UHf4N5 [R-3m, #166]
functional: DFT (r2SCAN)
volume: 12.2 Å³/atom

BiCuP2Se6 [P-31c]
functional: r2SCAN+rVV10
volume: 24.6 Å³/atom
measured: volume = 24.57 Å³/atom (293 K, diffraction)